DFT results

1. rock-salt YbSe (Fm-3m): r²SCAN V/N 25 Å³/atom [lab value: volume = 22.67 Å³/atom (diffraction)]
2. cubic CoSe2 (Pa-3): GGA-PBEsol V/N 16 Å³/atom [lab value: volume = 16.76 Å³/atom (diffraction)]
3. fluorite-type H2Lu: PBE0 V/N 11 Å³/atom [lab value: volume = 10.62 Å³/atom (diffraction)]
4. Fe2P (P-62m, #189): AM05 V/N 10 Å³/atom [lab value: volume = 11.46 Å³/atom (diffraction)]
5. cubic CaF3Rb: optB88-vdW V/N 18 Å³/atom [lab value: volume = 17.56 Å³/atom (diffraction)]
6. Ag2Cs2S4Ti (P42/mcm, #132): r2SCAN-L V/N 28 Å³/atom [lab value: volume = 27.35 Å³/atom (153 K, diffraction)]
7. GeLi2Zn (F-43m, #216): vdW-DF2 V/N 16 Å³/atom [lab value: volume = 14.28 Å³/atom (diffraction)]
8. B20 GaPd: DFT-LDA V/N 14 Å³/atom [lab value: volume = 14.68 Å³/atom (295 K, diffraction)]